Experimentally, ZrSiO4 (I41/amd) has a band gap of 7.1 eV (estimate from synchrotron-excited luminescence spectra). Within GW (G0W0@PBE), ZrSiO$_4$ (space group Cmmm) is found to have a calculated band gap of 3.10 eV.